PBEsol run on TiPO4 [Cmcm], -0.5% biaxial strain in the (010) plane finished: cell volume per atom = 11 Å^3/atom; vs expt.: unstrained TiPO4 (Cmcm): volume 11.09 Å³/atom (diffraction)
PBEsol run on In3Ga2As5 [#160], +0.8% biaxial strain in the (11-20) plane finished: cell volume per atom = 26 Å^3/atom
PBE run on CsRbCl8 [#7] finished: cell volume per atom = 34 Å^3/atom
PET-OMat-S (machine-learned potential) run on CdZnO2 [Pmc21], +1.5% uniaxial strain along [100] finished: cell volume per atom = 15 Å^3/atom
PBEsol run on Ga5P4As [#160] finished: cell volume per atom = 21 Å^3/atom
r²SCAN run on sodium disilicate (Na2Si2O5) [#123], +1% biaxial strain in the (100) plane finished: cell volume per atom = 10 Å^3/atom; vs expt.: unstrained Na2Si2O5 (P21/c): volume 12.80 Å³/atom (diffraction)
PET-OMat-S (machine-learned potential) run on BaCaNb2O6 [P4/mmm] finished: cell volume per atom = 14 Å^3/atom
r2SCAN+rVV10 run on HfPtS4 [#156] finished: cell volume per atom = 21 Å^3/atom
rigid-ion Morse (force field) run on GeSiO4 [#150], at 9 GPa finished: cell volume per atom = 15 Å^3/atom
PBE run on magnesium dititanate (MgTi2O5) [#59] finished: cell volume per atom = 13 Å^3/atom; vs expt.: MgTi2O5 (Cmcm): volume 11.37 Å³/atom (diffraction)
PBE+D3(BJ) run on In2AlGaSSe3 [P3m1], -0.8% uniaxial strain along [1-100] finished: cell volume per atom = 26 Å^3/atom
r²SCAN run on Cu2AuAl [#225], at 7.5 GPa finished: cell volume per atom = 13 Å^3/atom